When chalcopyrite silver aluminum selenide [I-42d] (-3% (110) biaxial strain) is calculated with HSE06@PBE, the theoretical direct gap E_g,dir is 2.192 eV. In the lab, unstrained AgAlSe2 (chalcopyrite, I-42d) shows a band gap of 2.55 eV.

We ran GW (G₀W₀@LDA) on trigonal AlSc2N3 [P-3m1] and found that its theoretical direct gap E_g,dir is 2.999 eV.

We ran LDA on cubic strontium titanate [Pm-3m] ((001) in-plane biaxial strain of +2%, no out-of-plane cell relaxation) and found that its theoretical direct gap E_g,dir is 2.059 eV. In the lab, unstrained SrTiO3 (cubic perovskite, Pm-3m) shows a smallest direct gap of 3.77 eV (single crystal, 300 K, spectroscopic ellipsometry).

We ran PBE0@PBE on tetragonal Hf2PbBaO6 [P4/mmm] ((001) in-plane biaxial strain of -3%, no out-of-plane cell relaxation) and found that its theoretical direct gap E_g,dir is 5.587 eV.

When orthorhombic TaPb2AlO6 [Pmm2] is calculated with HSE06, the theoretical direct gap E_g,dir is 2.570 eV.

When cubic perovskite lithium niobate is calculated with HSE06@PBE, the theoretical direct gap E_g,dir is 4.393 eV. Measurements on LiNbO3 (R3c) find a smallest direct gap of 4.0 eV (single crystal, 298 K, direct transition).

We ran HSE06@PBE on cubic Li8Se3O [Pm-3m] (same cell size and shape as Li8S3O) and found that its theoretical direct gap E_g,dir is 3.446 eV.

When ScCu2GaO4 [P-3m1] (-1.6% uniaxial strain along [0001]) is calculated with GW (G₀W₀@PBE), the theoretical direct gap E_g,dir is 2.865 eV.

We ran r2SCAN on orthorhombic ordered Ba0.5Sr0.5ZrO3 [Amm2] (strained +3.38% in shear between [100] and [010]) and found that its theoretical direct gap E_g,dir is 3.962 eV.

When monoclinic AlGaIn2S5O [Cm] is calculated with HSE06@PBE, the theoretical direct gap E_g,dir is 1.597 eV.

When trigonal ordered MoS0.5SeTe0.5 [P3m1] is calculated with rev-vdW-DF2, the theoretical direct gap E_g,dir is 0.752 eV.

We ran HSE06 on a sheet of SnSiS2Se2 and found that its theoretical direct gap E_g,dir is 1.474 eV.